DFT-PBEsol predicts that SnWO<sub>5</sub> (tin tungsten oxide) [Pmc2<sub>1</sub>] ([001] axis strained uniaxially by -2%) has a calculated lowest direct band-gap energy E<sub>dir</sub> of 1.634 eV.
DFT-PBE gives Y<sub>6</sub>ScGaN<sub>8</sub> (yttrium scandium gallium nitride) [C2/m] (+1% [001] uniaxial strain, lateral dimensions fixed) a calculated lowest direct band-gap energy E<sub>dir</sub> of 0.697 eV.
PBE+D3(BJ) gives In<sub>3</sub>GaS<sub>4</sub> (indium gallium sulfide) [Pm] a calculated lowest direct band-gap energy E<sub>dir</sub> of 0.830 eV.
PBE0 gives InScN2 [P3m1] (-2% uniaxial strain along [1-100]) a calculated lowest direct band-gap energy E<sub>dir</sub> of 3.141 eV.
hybrid DFT (HSE06) predicts that a sheet of Ge<sub>2</sub>SSe has a calculated lowest direct band-gap energy E<sub>dir</sub> of 1.951 eV.
DFT-PBEsol gives In2GaAlSb4 [Pmm2] (remark: doubtful: the gap is so narrow that the bands may be crossed or inverted) a calculated lowest direct band-gap energy E<sub>dir</sub> of 0.061 eV.
r2SCAN+D3(BJ) predicts that Al<sub>3</sub>As<sub>2</sub>Sb [I-4m2] has a calculated lowest direct band-gap energy E<sub>dir</sub> of 1.629 eV.
hybrid DFT (HSE06) gives SnSi<sub>2</sub>O<sub>6</sub> [C2] ([100] axis strained uniaxially by +3%) a calculated lowest direct band-gap energy E<sub>dir</sub> of 5.440 eV.
HSE06@PBE gives Al<sub>5</sub>InWO<sub>12</sub> (aluminum indium tungsten oxide) [P1] ((001) in-plane biaxial strain of +1%, no out-of-plane cell relaxation) a calculated lowest direct band-gap energy E<sub>dir</sub> of 4.834 eV.
GW (G₀W₀@PBE) predicts that tetragonal TiPbO<sub>3</sub> has a calculated lowest direct band-gap energy E<sub>dir</sub> of 3.800 eV.
hybrid DFT (HSE06) predicts that TiSiC<sub>2</sub> [P6<sub>3</sub>mc] (biaxial ε<sub>∥</sub> = +1.6%, (11-20) plane) has a calculated lowest direct band-gap energy E<sub>dir</sub> of 2.009 eV.
DFT-PBEsol predicts that NaCl-type SrS ([001] axis strained uniaxially by +2%) has a calculated lowest direct band-gap energy E<sub>dir</sub> of 2.776 eV. Measurements on unstrained SrS (NaCl type, Fm-3m) find a smallest direct gap of 4.83 eV (single crystal, 2 K, direct gap at X point).
GW (G₀W₀@PBEsol) predicts that β-NaS [P63/mmc] (+1.5% biaxial strain in the (11-20) plane) has a calculated lowest direct band-gap energy E<sub>dir</sub> of 2.763 eV.
DFT-PBEsol predicts that BaAl<sub>2</sub>HfO<sub>6</sub> (barium aluminum hafnium oxide) [Imm2] has a calculated lowest direct band-gap energy E<sub>dir</sub> of 3.889 eV.
PBE+D3 gives Bi2AuCuS4 [Pm] (-1.5% biaxial strain in the (001) plane) (remark: doubtful: the gap is so narrow that the bands may be crossed or inverted) a calculated lowest direct band-gap energy E<sub>dir</sub> of 0.149 eV.
r2SCAN+rVV10 predicts that Sc<sub>2</sub>GaAlO<sub>6</sub> (scandium gallium aluminum oxide) [R3] has a calculated lowest direct band-gap energy E<sub>dir</sub> of 5.207 eV.
PW91 predicts that scheelite-type LuVO4 [I41/a] has a calculated lowest direct band-gap energy E<sub>dir</sub> of 2.469 eV. As measured, LuVO4 (I41/amd) has a band gap of 3.76 eV (optical absorption).
PBE0@PBE gives Sn<sub>3</sub>S<sub>5</sub>Se [P3m1] ((0001) in-plane biaxial strain of -2.25%, no out-of-plane cell relaxation) a calculated lowest direct band-gap energy E<sub>dir</sub> of 2.635 eV.
HSE06@PBE gives Mg3CdZn2O6 [Cm] (+1.2% biaxial strain in the (001) plane) a calculated lowest direct band-gap energy E<sub>dir</sub> of 3.151 eV.
DFT (r2SCAN) predicts that SnO2 [P3121] has a calculated lowest direct band-gap energy E<sub>dir</sub> of 2.360 eV. When SnO2 (P42/mnm) is measured, the band gap is 3.62 eV (300 K).
HSE06@PBE predicts that In<sub>2</sub>GeHfO<sub>7</sub> [Cm] has a calculated lowest direct band-gap energy E<sub>dir</sub> of 4.138 eV.
PBE0@PBE predicts that InGaO3 [Cm] (+3.6% biaxial strain in the (001) plane) has a calculated lowest direct band-gap energy E<sub>dir</sub> of 3.286 eV. When unstrained InGaO3 (β-Ga2O3 type, C2/m) is measured, the band gap is 3.3 eV (approximate).
hybrid DFT (HSE06) gives a sheet of ZrTiS<sub>6</sub> (zirconium titanium sulfide) a calculated lowest direct band-gap energy E<sub>dir</sub> of 1.518 eV.
DFT-PBE gives CdSnS2 [P3m1] a calculated lowest direct band-gap energy E<sub>dir</sub> of 1.274 eV.